Simulation summary

| Crystal | Space group | System | Functional | Remark | Result | experimental value |
|---|---|---|---|---|---|---|
| rhombohedral In2B3P4As | No. 160 | - | LDA | - | electronic density of states near the Fermi level (within about 0.2 eV) 0.231 states/eV per atom | - |
| tetragonal MgZn4SSe4 | No. 119 | +2% uniaxial strain along [001] | r2SCAN | - | computed minimum direct band gap 2.158 eV | - |
| monoclinic Zr3Ir6FeCo2 | No. 12 | - | LDA+SOC | not the ground state | electronic density of states near the Fermi level (within about 0.4 eV) 1.011 states/eV per atom; maximum spin magnetic moment on a single atom 1.672 Bohr magnetons; magnitude of the largest atomic orbital magnetic moment 0.127 Bohr magnetons | - |
| orthorhombic WReSSe3 | No. 31 | - | r²SCAN+rVV10 | without LO-TO splitting | highest-frequency Γ mode without LO–TO splitting 392 cm-1 | - |
| tetragonal ZrAuZn2 | No. 123 | - | PET-OMAD-S (machine-learned potential) | - | formation energy per atom -0.3 eV/atom | - |
| cubic K2HgSe | No. 225 | - | PET-MAD-S 1.6 (machine-learned potential) | without LO-TO splitting | highest-frequency Γ mode without LO–TO splitting 122 cm-1 | - |
| cubic ScNiSn | No. 216 | - | HSE06 | without LO-TO splitting | highest-frequency Γ mode without LO–TO splitting 228 cm-1 | - |
| monoclinic BaSr2NiO4 | No. 15 | - | rigid-ion Morse (force field) | - | G_VRH 29.47 GPa; Hill Young's modulus E_H 77.05 GPa; highest phonon frequency at q = 0 for the cell used in the calculation 659.7 cm-1; formation energy referenced to the R-3c phases of Ba3NiO4 and Sr3NiO4 11.80 meV atom⁻¹; ν_VRH 0.307; polycrystalline longitudinal elastic wave velocity v_l 4.467 km s⁻¹ | - |
| trigonal Zr2TiTe6 | No. 164 | - | HSE06+D3(BJ) | - | formation energy per atom -1.0 eV/atom | - |
| hexagonal Ni3Sn | - | - | HSEsol | - | computed band gap 0.0 eV | band gap = 0 eV (a metal, no gap) |
| KNbO3 | Amm2 | +1.2% biaxial strain in the (001) plane | PBEsol | - | lowest zone-centre optic mode frequency (negative when imaginary) -162.6 cm-1; relative permittivity ε_r (electronic contribution, averaged over directions) 5.578; long-wavelength refractive index n_∞ averaged over polarisation directions 2.362 | unstrained KNbO3 (Amm2): electronic permittivity = 4.69, refractive index = 2.3 |
| Lu2ZrN3 | P-3m1 | - | PBEsol | - | electronic density of states near the Fermi level (within about 0.4 eV) 0.178 states/eV per atom; highest phonon frequency at q = 0 for the cell used in the calculation 574.4 cm-1 | - |
| tetragonal Nb3Ni2 | No. 139 | on the lattice of Nb3Pd2 | r2SCAN | - | mean nearest-neighbour (NN) spacing 2.795 angstrom; average Ni-site bond length (12 nearest neighbors) 2.810 angstrom | - |
| tetragonal B2NP | No. 115 | +2.4% biaxial strain in the (001) plane | PBEsol | - | computed minimum direct band gap 0.294 eV | - |
| Ba2Ag | P-3m1 | - | SOGGA | - | cell volume per atom 48 Å³/atom | - |
| rhombohedral B7As2Sb5 | No. 160 | - | PBEsol | - | elastic constant C13 38.16 GPa; elastic constant C33 268.4 GPa; elastic constant C44 85.02 GPa; ν_VRH 0.174; Vickers hardness (empirical model) 14.12 GPa; polycrystalline longitudinal elastic wave velocity v_l 6.308 km s⁻¹ | - |